CuAgSn (No. 129) / PBEsol / lowest optical phonon at the zone centre (negative if imaginary): 57.37 cm⁻¹ / resistivity from phonons at 300 K (in the basal plane): 7.188 μΩ cm / resistivity from phonons at 300 K (along c): 9.390 μΩ cm / electron-phonon coupling constant λ: 0.385 / electrons' mean free path at 300 K: 12.80 nm
Mo3W3Pt2 (No. 155) / OFR2 / volume: 15.4 Å³/atom
VHfTaC3 (P-3m1) / PET-OMAD-S (machine-learned potential) / lowest optical phonon at the zone centre (negative if imaginary): 73.48 cm⁻¹
SrLa2SnO6 (No. 146) / r2SCAN / hole mass (harmonic mean over directions): 1.639 m_e
CaZn3Te4 (No. 6) / PBEsol / lowest optical phonon at the zone centre (negative if imaginary): 10.98 cm⁻¹
Sr2AgO4 (No. 139) / HISS / lowest optical phonon at the zone centre (negative if imaginary): 92.93 cm⁻¹
BeO (beryllium oxide) (No. 216), +1% biaxial strain in the (110) plane / Tersoff (force field) / volume: 7.5 Å³/atom; vs measured: unstrained BeO (P63mc): volume 6.90 Å³/atom (diffraction)
Sn2PtSe3S3 (No. 1) / rVV10 / hole mass (harmonic mean over directions): 0.262 m_e / shear modulus (Hill average): 19.37 GPa / Young's modulus (Hill average): 49.43 GPa / highest zone-centre vibration of the computed cell: 290.3 cm⁻¹ / energy of mixing from Sn2PtSe6 and Sn2PtS6 in the P-31m structure: 2.942 meV/atom / Poisson's ratio (Hill average): 0.276